Calculated properties

CdLiF3 (Pm-3m, #221); SevenNet-0 (machine-learned potential) (remark: without LO-TO splitting); highest Γ-point phonon frequency 437 cm-1
boron arsenide (P6_3/mmc, #194); LDA (remark: without LO-TO splitting); highest Γ-point phonon frequency 843 cm-1 [experimental value: BAs (zinc blende, F-43m): highest zone-centre phonon = 698 cm⁻¹ (single crystal, 294 K, Raman spectroscopy)]
AlPS4 (I222), +2.4% biaxial strain in the (001) plane, other dimensions held; LDA (remark: without LO-TO splitting); highest Γ-point phonon frequency 575 cm-1
cubic chromium nitride; MACE-MPA-0 (machine-learned potential) (remark: not the ground state; without LO-TO splitting); highest Γ-point phonon frequency 223 cm-1 [experimental value: CrN (Fm-3m): highest zone-centre phonon = 403 cm⁻¹ (film, 300 K, far-infrared ellipsometry)]
Ta4C3N (Pm-3m, #221); PBE (remark: without LO-TO splitting); highest Γ-point phonon frequency 613 cm-1
ordered GaTe0.5Se0.5 (R3m, #160), -2.25% biaxial (0001) strain at constant perpendicular cell length; PBEsol+D3 (remark: without LO-TO splitting); highest Γ-point phonon frequency 316 cm-1
CdSnSSe (R3m, #160); MACE-MPA-0 (machine-learned potential) (remark: without LO-TO splitting); highest Γ-point phonon frequency 183 cm-1
PbSiPAs (R3m, #160); LDA (remark: without LO-TO splitting); highest Γ-point phonon frequency 531 cm-1